When SiC (4H, P63mc) at ambient pressure is measured, the band gap is 3.26 eV (300 K). When carborundum (SiC) (#44) (at 4 GPa) is calculated with HSE06 hybrid DFT, the calculated E_gap is 1.0 eV.
When CdTi2N (#63) (on the lattice of Zr2CdN) is calculated with r2SCAN+rVV10, the calculated E_gap is 0.0 eV.
We ran HSE12 on Al2AuBa2 (#166) and found that its calculated E_gap is 0.0 eV.
We ran DFT-LDA on KNaTeBr6 (P312) (-0.5% uniaxial strain along [11-20]) and found that its calculated E_gap is 2.4 eV.
We ran HSE06 hybrid DFT on NbMg4PN6 (#8) and found that its calculated E_gap is 3.6 eV.
When SnPbTeSe (#11) (+1.2% shear strain between [100] and [010]) is calculated with HSE06 hybrid DFT, the calculated E_gap is 0.6 eV.
Measurements on unstrained Li2O (Fm-3m) find a band gap of 8.0 eV (single crystal). When alpha-dilithium oxide (+4.5% shear strain between [001] and [110]) is calculated with DFT (PBEsol), the calculated E_gap is 4.8 eV.
We ran HSE06 hybrid DFT on Sr3Hf3Sb2P4 (P-1) and found that its calculated E_gap is 0.0 eV.
We ran DFT (PBEsol) on Zr3TaHf2N6 (#155) and found that its calculated E_gap is 0.0 eV.
We ran WC on In2ScN3 (#156) (+2% biaxial strain in the (0001) plane) and found that its calculated E_gap is 0.6 eV.
When GaAlSeS (P3m1) is calculated with r2SCAN+D3(BJ), the calculated E_gap is 1.7 eV.
We ran HSE12+SOC on ScGe2SbS5 (Cm) and found that its calculated E_gap is 1.9 eV.
We ran DD-r2SCANH on CdZn5SSe5 (Cm) (+1.2% shear strain between [001] and [010]) and found that its calculated E_gap is 2.8 eV.
When ordered In0.6Ga0.4Bi (#160) is calculated with DFT (PBEsol), the calculated E_gap is 0.0 eV.
Measurements on PbBr2 (Pnma) find a band gap of 4.1 eV (8 K, two-photon excitation spectroscopy). We ran DFT-LDA on plumbous bromide (PbBr2) (#156) and found that its calculated E_gap is 2.3 eV.
When magnesium boronitride (Mg3BN3) (#123) (at 12 GPa) is calculated with r2SCANh, the calculated E_gap is 1.2 eV.
We ran HSE06 hybrid DFT on SnTiBa2O6 (#38) and found that its calculated E_gap is 3.9 eV.
When Sn2Fe9Si (#71) is calculated with MVS, the calculated E_gap is 0.0 eV.
We ran r2SCAN+rVV10 on InIr4Y (#216) and found that its calculated E_gap is 0.0 eV.
We ran r2SCAN+rVV10 on AlKS2 (#122) and found that its calculated E_gap is 4.4 eV.
When Ni6CuNb (#65) is calculated with r2SCAN+rVV10, the calculated E_gap is 0.0 eV.
When AgCuIn2Se3S (P1) is calculated with AK13, the calculated E_gap is 0.8 eV.
We ran r2SCAN50+SOC on GaAlCdSe2Te2 (#5) and found that its calculated E_gap is 4.4 eV.
When AuCs2Br (#225) is calculated with vdW-DF3-opt2, the calculated E_gap is 3.1 eV.
We ran DFT (PBEsol) on Mo7V (#123) and found that its calculated E_gap is 0.0 eV.
When AlGa2P3 (#119) (+1.5% biaxial strain in the (001) plane, other dimensions held) is calculated with DSH, the calculated E_gap is 2.3 eV.
When ordered FeAl0.25Ga0.75Ge (#107) is calculated with HSE06 hybrid DFT, the calculated E_gap is 0.0 eV.
We ran HISS on Bi4MgO8 (#2) (+2% biaxial strain in the (001) plane) and found that its calculated E_gap is 2.6 eV.
We ran HSE06 hybrid DFT on HgPbCd2STe3 (#6) and found that its calculated E_gap is 0.9 eV.
We ran HSE06 hybrid DFT on high-temperature tetragonal niobyl phosphate (+1.6% biaxial strain in the (100) plane, other dimensions held) and found that its calculated E_gap is 4.9 eV.
We ran r2SCAN meta-GGA on Cu3AlGa2S6 (C2/m) and found that its calculated E_gap is 1.0 eV.
When Ir2HfSc2 (#164) (+2.25% uniaxial strain along [11-20], other dimensions held) is calculated with LAK, the calculated E_gap is 0.0 eV.